First-principles data

[DFT (PBEsol)] DyS (space group Fm-3m) (remark: not the ground state): atomic volume = 20.9 Å3/atom
[r2SCAN+D3(BJ)] Al2 S2 Te1 (space group C2/m): atomic volume = 23.7 Å3/atom
[DFT (PBEsol)] Li1 S2 Y1 (space group I41/amd): atomic volume = 19.8 Å3/atom
[PET-OMat-S (machine-learned potential)] Pd2 W1 (space group Immm): atomic volume = 15.2 Å3/atom
[r2SCAN meta-GGA] magnesium indium selenide (MgIn2Se4) (space group I-42m): atomic volume = 28.7 Å3/atom
[DFT (PBEsol)] Ni4 Pd4 Pt1 (space group I4/mmm): atomic volume = 12.9 Å3/atom
[r2SCAN+D3(BJ)] S6 Sn2 Te1 (space group P-31m): atomic volume = 23.7 Å3/atom
[r2SCAN meta-GGA] Cu2ZnSiO4 (space group C2/m): atomic volume = 10.3 Å3/atom
[EAM (force field)] ZrPtPd2 (space group P4/mmm): atomic volume = 17.2 Å3/atom
[DFT (PBEsol)] Au1 C1 N1 S1 (space group C2/c): atomic volume = 19.0 Å3/atom
[r2SCAN meta-GGA] Cl4 In2 Rb1 Tl1 (space group P2/m): atomic volume = 33.6 Å3/atom
[r2SCAN meta-GGA] Mg2Zn2Se3Te (space group Cm): atomic volume = 26.0 Å3/atom
[r2SCAN meta-GGA] Cs2CeI5Br (space group Cm): atomic volume = 46.7 Å3/atom
[HSE06 hybrid DFT] yttrium monosilicide (YSi) (space group Cmcm): atomic volume = 21.6 Å3/atom
[DFT-LDA] Ca1 Rh1 Zn2 (space group Cmcm): atomic volume = 17.0 Å3/atom
[MACE-MPA-0 (machine-learned potential)] Co2Cu3Al2 (space group C2/m): atomic volume = 12.0 Å3/atom
[DFT (PBEsol)] Co1 Ru3 Sn6 Zr6 (space group P-6): atomic volume = 19.4 Å3/atom
[HSE06 hybrid DFT] Hg3 Se1 Te2 (space group Cm): atomic volume = 33.4 Å3/atom
[DFT (PBEsol)] Pd2Au3Sn2 (space group C2/m): atomic volume = 17.8 Å3/atom
[DFT (PBEsol)] Cu2 F8 Ti1 (space group P-3m1) (remark: doubtful): atomic volume = 11.7 Å3/atom
[r2SCAN meta-GGA] cadmium germanium nitride (CdGeN2) (space group Pna21): atomic volume = 13.2 Å3/atom
[DFT (PBEsol)] Mg4 Sc1 Se5 (space group I4/mmm): atomic volume = 20.2 Å3/atom
[DFT (PBEsol)] Sc5Bi2Sb2Te (space group C2/m): atomic volume = 25.1 Å3/atom
[DFT (PBEsol)] NaN3 (space group C2/m): atomic volume = 14.4 Å3/atom
[r2SCAN meta-GGA] Cs3 P1 S3 (space group R3m): atomic volume = 34.4 Å3/atom
[PET-OMat-S (machine-learned potential)] PtCoNi2Si2 (space group P4mm): atomic volume = 12.2 Å3/atom
[PET-MAD-S 1.6 (machine-learned potential)] Pd4 Sb4 Zr3 (space group I-42m): atomic volume = 23.0 Å3/atom
[DFT (PBEsol)] Ba2 O3 Sr2 (space group Cmm2): atomic volume = 28.2 Å3/atom
[HSE06 hybrid DFT] Ag2ZnSiS4 (space group Pmn21): atomic volume = 21.1 Å3/atom
[DFT (PBEsol)] Ca2SnTe3 (space group Immm): atomic volume = 31.4 Å3/atom
[r2SCAN meta-GGA] O5 Pb2 Te1 (space group C2/m): atomic volume = 17.6 Å3/atom [lab value: O5 Pb2 Te1 (Cc): volume 14.62 Å³/atom (diffraction)]
[DFT (PBEsol)] CaSn2Te3 (space group P-3m1): atomic volume = 31.5 Å3/atom